First-principles data

## W3Ru3P2 (Pm)
DFT-PBEsol results
cell volume per atom: 14.2 Å³ per atom

## orthorhombic CuZnO₂ (Ima2)
DFT-PBE results
cell volume per atom: 12.0 Å³ per atom

## trigonal ordered InTe₀.₂₅Se₀.₅S₀.₂₅ (P3m1)
PBE+D3 results
cell volume per atom: 30.7 Å³ per atom

## monoclinic Co₁₀Pd₅Ni (Pm)
PET-OMat-S (machine-learned potential) results
cell volume per atom: 12.4 Å³ per atom

## MgAgAs-type ScAuSn, under uniaxial strain of +1.5% in the [001] direction
DFT-r2SCAN results
cell volume per atom: 22.6 Å³ per atom
measured: unstrained ScAuSn (F-43m): volume = 22.04 Å³/atom (diffraction)

## monoclinic In₄Ga₂As₃Sb₃ (C2), under uniaxial strain of -1.2% in the [001] direction
DFT-r2SCAN results
cell volume per atom: 29.4 Å³ per atom

## orthorhombic LiPbAlBi₂ (Pmmm)
PET-OMAD-S (machine-learned potential) results
remark: doubtful: it relaxed to a cell whose proportions differ from the given one's by over 8%
cell volume per atom: 31.7 Å³ per atom

## monoclinic Re₂WTiTe₈ (Pm)
optB88-vdW results
cell volume per atom: 27.0 Å³ per atom

## α-Zr (P63/mmc)
SCAN results
cell volume per atom: 23.3 Å³ per atom
measured: volume = 23.28 Å³/atom (diffraction)

## YAlO3 (Imma)
SevenNet-0+D3(BJ) (machine-learned potential) results
cell volume per atom: 10.2 Å³ per atom
measured: YAlO3 (P63/mmc): volume = 12.34 Å³/atom (diffraction)

## rock-salt TiN
DFT-r2SCAN results
cell volume per atom: 9.5 Å³ per atom
measured: volume = 9.51 Å³/atom (diffraction)

## rhombohedral LiBiO₂ (R3̄m)
DFT-PBE results
cell volume per atom: 13.8 Å³ per atom
measured: LiBiO2 (Ibam): volume = 14.51 Å³/atom (diffraction)

## NaCl-type LaSe
WC results
cell volume per atom: 27.3 Å³ per atom
measured: volume = 27.65 Å³/atom (diffraction)

## monoclinic ordered Sn₀.₅Ge₀.₂₅Si₀.₂₅O₂ (P2/m)
DFT-PBEsol results
cell volume per atom: 10.4 Å³ per atom

## zinc-blende GaP (F4̄3m)
DFT (LDA) results
cell volume per atom: 20.1 Å³ per atom
measured: volume = 20.24 Å³/atom (diffraction)

## AlB2 (P6/mmm)
DFT-PBEsol results
cell volume per atom: 8.5 Å³ per atom

## Ru3Co (Imm2), -1.5% uniaxial strain along [010]
PET-OMat-S (machine-learned potential) results
cell volume per atom: 12.9 Å³ per atom

## tetragonal PtPb₄ (P4/nbm)
DFT-PBEsol results
cell volume per atom: 26.5 Å³ per atom
measured: volume = 26.55 Å³/atom (diffraction)

## orthorhombic ordered In₀.₄Ga₀.₄Al₀.₂N (C222₁), under uniaxial strain of +1% in the [010] direction
CHGNet 0.3.0+D3(BJ) (machine-learned potential) results
cell volume per atom: 12.8 Å³ per atom

## tetragonal PdAu₃ (I4/mmm), under uniaxial strain of +0.75% in the [001] direction
DFT-r2SCAN results
cell volume per atom: 16.9 Å³ per atom

## ZrTiSe4 (P2/m)
PBE+D3(BJ) results
cell volume per atom: 22.4 Å³ per atom
measured: volume = 23.13 Å³/atom (diffraction)

## monoclinic HfSnO₄ (P2₁/m)
DFT-PBEsol results
cell volume per atom: 11.5 Å³ per atom

## trigonal ordered Mo₀.₅W₀.₅S₂ (P3̄m1)
DFT (LDA) results
cell volume per atom: 17.1 Å³ per atom

## h-BN (P6₃/mmc), pressurized to 3 GPa
rev-vdW-DF2 results
cell volume per atom: 8.4 Å³ per atom
measured: BN (P63/mmc) at ambient pressure: volume = 9.04 Å³/atom (diffraction)

## Hg8SeS4Te3 (Cmm2)
PET-OMat-S (machine-learned potential) results
cell volume per atom: 28.8 Å³ per atom

## Bi3SbTe6 (Pm), +3% biaxial strain in the (001) plane
PBE+D3(BJ) results
cell volume per atom: 34.0 Å³ per atom

## monoclinic CuGaW₂O₈ (P2)
DFT-r2SCAN results
cell volume per atom: 10.7 Å³ per atom

## orthorhombic Mn₂HgTe₃ (Imm2)
DFT-PBE results
remark: not the ground state
cell volume per atom: 33.5 Å³ per atom

## rhombohedral ordered CaZr₀.₅Ti₀.₅O₃ (R3m)
rigid-ion Morse (force field) results
remark: doubtful
cell volume per atom: 12.6 Å³ per atom

## fcc Co
DFT-PBE results
cell volume per atom: 10.9 Å³ per atom
measured: volume = 11.13 Å³/atom (diffraction)

## NbMoN2 (P-3m1), +1% biaxial strain in the (10-10) plane
DFT-PBEsol results
cell volume per atom: 10.3 Å³ per atom

## cubic BeTe (F4̄3m)
RPBE results
cell volume per atom: 23.4 Å³ per atom